Computed values

Formula & Space group & Case & measured & Method & Remark & Result \\
\hline
MnFeCo₆ & Fm-3m & - & - & GGA-PBE & - & formation enthalpy 0.05 eV/atom \\
ordered Pd₂Ge₀.₅Si₀.₅ & P-6m2 & - & - & MACE-MPA-0 (machine-learned potential) & - & formation enthalpy -0.47 eV/atom \\
SnSi₂O₆ & C222 & on the lattice of GeSi2O6 & - & GGA-PBEsol & - & electron effective mass 0.63 mₑ \\
cubic PbF₂ & - & +3% biaxial strain in the (111) plane & unstrained PbF2 (Fm-3m): volume 17.38 Å³/atom (diffraction) & GGA-PBEsol & - & volume per atom 17.5 Å³ per atom \\
Cs₂BaZrS₄ & P-3m1 & at 2 GPa & - & GGA-PBE & - & relative volume change -6.426 % \\
W₂MoCrN₄ & P3m1 & +2% biaxial strain in the (10-10) plane & - & DFT-LDA & doubtful & theoretical E_gap 0.00 eV \\
B2NP & P-6m2 & - & - & PBE+D3(BJ) & - & formation enthalpy 0.16 eV/atom \\
LuAlO₃ & I4/mcm & - & - & GGA-PBE & - & volume per atom 9.9 Å³ per atom \\
W₂Si₃C₅ & I-4m2 & - & - & r2SCAN meta-GGA & doubtful: the average over energy may be far from the value at the Fermi level itself, and can even change the other way & N(E) within ~0.2 eV of E_F 0.309 states/eV per atom \\
B₃AlN₂P₂ & P3m1 & - & - & RPBE & doubtful & electron effective mass 0.43 mₑ \\
ordered Cd₀.₅Hg₀.₅Se & P-4m2 & +1% biaxial strain in the (001) plane & - & WC & - & energy relative to the unstrained structure 0.536 meV/atom; half-trace of the in-plane stress tensor (compression negative) 0.321 GPa \\
PtO & P42/mmc & - & - & PET-MAD-S 1.6+D3(BJ) (machine-learned potential) & - & min. optical phonon freq. at Γ (imag. as negative) 148.8 cm⁻¹ \\
CdCl₂ & R-3m & - & band gap 6.4 eV (single crystal, near-normal-incidence reflectance) & HSE06@PBE & - & theoretical minimum vertical band gap 4.949 eV \\
CrGeTe₃ & - & 2D form & - & r2SCAN meta-GGA & - & ionization potential (IP) 5.08 eV \\
ordered Sn₀.₅Si₀.₅S₂ & P3m1 & - & - & r²SCAN+D3(BJ) & - & volume per atom 20.5 Å³ per atom \\
Ru₂NiAg & R-3m & - & - & GGA-PBEsol & - & crystal density 11.37 g/cm³; average nearest-neighbor distance 2.556 Å; lattice constant a 2.656 Å; lattice parameter c 26.44 Å; mean distance between the silver site and the 12 closest atoms 2.753 Å \\
TiNb₅C₃N₃ & Cm & -2.4% biaxial strain in the (010) plane & - & GGA-PBEsol & - & N(E) within ~0.4 eV of E_F 0.380 states/eV per atom \\
ordered Cd₀.₅Zn₀.₅O & Pmc2₁ & - & - & GGA-PBE & doubtful: the gap is so narrow that the bands may be crossed or inverted & theoretical minimum vertical band gap 0.138 eV \\
PbSn3O8 & Cmmm & - & - & optB88-vdW & - & volume per atom 12.9 Å³ per atom \\
LaBiV2O8 & I-4m2 & - & - & r2SCAN meta-GGA & - & theoretical E_gap 3.34 eV \\
PbCdSe₂ & R3m & - & - & DFT-LDA & - & lattice constant a 4.277 Å; lattice parameter c 24.02 Å; crystal density 6.252 g/cm³; average nearest-neighbor distance 2.675 Å \\
NaLaPb₂O₆ & I-42m & on the lattice of NaLaTi2O6 & - & GGA-PBE & - & m_h* (harmonic average over directions) 0.565 mₑ \\
CsBrF6 & R-3 & -2.25% uniaxial strain along [0001] & unstrained CsBrF6 (R-3): highest zone-centre phonon 562 cm⁻¹ (powder, Raman) & GGA-PBEsol & without LO-TO splitting & maximum zone-center phonon frequency (no LO-TO splitting) 552 cm⁻¹ \\
PbHfO₂S & P4/mmm & at 15 GPa & - & rev-vdW-DF2 & - & volume per atom 15.7 Å³ per atom \\
PbGeO₂ & Pnma & - & - & DFT-LDA & doubtful: it includes the strain energy of another functional's geometry & formation enthalpy -1.35 eV/atom \\
Ba₂MnFeO₆ & P4/mmm & -1.6% uniaxial strain along [100] & - & GGA-PBEsol & doubtful: differences from other cells or methods may come from unequal k-meshes, smearings or other settings & largest atomic spin magnetic moment 2.797 μ_B \\
ordered PtTe₀.₅Se₁.₅ & P2/m & -1% biaxial strain in the (001) plane & - & DFT-LDA & doubtful & N(E) within ~0.4 eV of E_F 0.279 states/eV per atom \\
Ag₂CuSn & Pm & -1.2% biaxial strain in the (001) plane & - & GGA-PBEsol & - & volume per atom 16.7 Å³ per atom \\
ZrVWC₂ & R3m & -1.2% biaxial strain in the (0001) plane & - & PET-OMat-S (machine-learned potential) & - & volume per atom 12.1 Å³ per atom \\
BaMnPAs & I4/mmm & +1.6% biaxial strain in the (110) plane & - & GGA-PBE & - & net spin moment 0.00 μB per atom \\
HfW2NbO8 & P2/m & - & - & r2SCAN meta-GGA & - & volume per atom 11.7 Å³ per atom \\
tetradymite-type Sb₂SeTe₂ & - & +1.6% biaxial strain in the (0001) plane, other dimensions held & - & PBE+D3(BJ) & - & average nearest-neighbor distance 3.009 Å; minimum distance from Te to its nearest neighbors 3.005 Å; longest Te bond length in the first coordination shell 3.005 Å \\